Nd2MoTe3O12 (Pnma): calculated and measured properties

Volume: calculated: r2SCAN+rVV10 14.72 Å³/atom | experiment: 14.87 Å³/atom (293 K, diffraction)